Calculated properties

Compound, Symmetry, expt., Method, Result
N2S3Cl, "Pbca, no. 61", -, HSE, theoretical minimum direct band gap 1.84 eV
Cm2Zr2O7, "Fd-3m, no. 227", -, HSE, theoretical minimum direct band gap 4.23 eV; theoretical E_g^SOC 3.67 eV
ordered Cs0.875Li0.125Si, "Pa-3, no. 205", -, HSE, theoretical minimum direct band gap 2.08 eV; theoretical E_g^SOC 1.99 eV
NiN2O2F4, "C2/m, no. 12", -, HSE, theoretical minimum direct band gap 2.55 eV
YNiSb (yttrium nickel antimonide), "F-43m, no. 216", -, HSE, theoretical minimum direct band gap 1.50 eV
TeSe, "P1, no. 1", "Se0.5Te0.5 (alloy, P3121): optical gap = 0.75 eV (approximate, nominal composition, optical absorption)", HSE, theoretical minimum direct band gap 1.09 eV
Ba2SrTi2S6 (barium strontium titanium sulfide), "I4/mmm, no. 139", -, HSE, theoretical minimum direct band gap 1.41 eV; ρ 3.83 g/cm3; energy above the convex hull of competing phases 37 meV per atom
CaBr2F8, "P4/mcc, no. 124", -, HSE, theoretical minimum direct band gap 5.06 eV
CdBr2Cl3, "P-1, no. 2", -, HSE, theoretical minimum direct band gap 2.60 eV; theoretical E_g^SOC 2.51 eV
Cs3GeTeS3, "C2/m, no. 12", -, HSE, theoretical minimum direct band gap 1.77 eV; theoretical E_g^SOC 1.36 eV
Ca3SnO4, C2/m, -, r²SCAN, theoretical minimum direct band gap 2.04 eV
AlCaSi4N7, "P63mc, no. 186", -, HSE, theoretical minimum direct band gap 3.57 eV
VSeS, "P63mc, no. 186", -, HSE, theoretical minimum direct band gap 0.92 eV
Be3As2 (beryllium arsenide), "I-42d, no. 122", -, HSE, theoretical minimum direct band gap 1.11 eV
ZnFeSe2 (zinc iron selenide), "P-1, no. 2", -, r²SCAN+rVV10, theoretical minimum direct band gap 0.41 eV
YPdRuO5 (yttrium palladium ruthenium oxide), "P21/c, no. 14", -, HSE, theoretical minimum direct band gap 1.67 eV; ρ 6.60 g/cm3
Li27Mg6Mn5N22 (lithium magnesium manganese nitride), "P1, no. 1", -, r²SCANh, theoretical minimum direct band gap 0.64 eV; ρ 2.57 g/cm3; energy above the convex hull of competing phases 44 meV per atom
Ca2Si (calcium silicide), "P4/nmm, no. 129", Ca2Si (Pnma): band gap = 0.9 eV (298 K), HSE, theoretical minimum direct band gap 0.99 eV
AuSbS3, "P31m, no. 157", -, r²SCAN+rVV10, theoretical minimum direct band gap 1.32 eV
Zn2FeScO5 (zinc iron scandium oxide), "Pm, no. 6", -, r²SCAN+U, theoretical minimum direct band gap 2.33 eV
Sr2SbI, "R-3m, no. 166", -, HSE, theoretical minimum direct band gap 2.05 eV
Bi2Mn2O7 (bismuth manganese oxide), "Fd-3m, no. 227", -, r²SCAN+U, theoretical minimum direct band gap 1.07 eV
BeAl2O4 (beryllium aluminum oxide), "Fd-3m, no. 227", "BeAl2O4 (Pnma): band gap = 9.0 eV (single crystal, 300 K, estimate from VUV reflection and luminescence excitation spectra)", HSE, theoretical minimum direct band gap 8.65 eV
CuNiHfO4 (copper nickel hafnium oxide), "P-1, no. 2", -, r²SCAN+U, theoretical minimum direct band gap 0.81 eV